Simulation summary

formula	symmetry	system	functional	result	experimental value
cubic MgTe	Fm-3m	-	RPA@r²SCAN	formation energy -1.06 eV/atom	MgTe (P63mc): formation enthalpy -208 kJ/mol (powder, tabulated experimental enthalpy)
trigonal Be₅MgS₄Te₂	P3m1	-	DFT-LDA	hole mass (harmonic mean over directions) 0.356 m_e	-
hexagonal Ti₂Sn	P6₃/mmc	+1.5% isotropic strain within the (0001) plane	r2SCAN meta-GGA	density of states within about 0.2 eV of the Fermi level 0.497 states/eV per atom; energy relative to the unstrained cell 7.733 meV/atom; mean in-plane stress, positive in tension 4.357 GPa	-
hexagonal BI₃	P6₃/m	6 GPa	rVV10	computed band gap 1.80 eV	-
rhombohedral CaAuZn₂	R3m	-	DFT-LDA	formation energy -0.36 eV/atom	-
trigonal Be₃Zn₅S₇Se	P3m1	-	r2SCAN meta-GGA	formation energy -1.01 eV/atom	-
orthorhombic Na₂ScF₅	Immm	6 GPa	rev-vdW-DF2	computed band gap 6.19 eV	-
Mg3ZnSi2O8	Cm	+3% uniaxial strain along [001], other dimensions held	rigid-ion Morse (force field)	lowest optical phonon at the zone centre (negative if imaginary) 67.76 cm⁻¹	-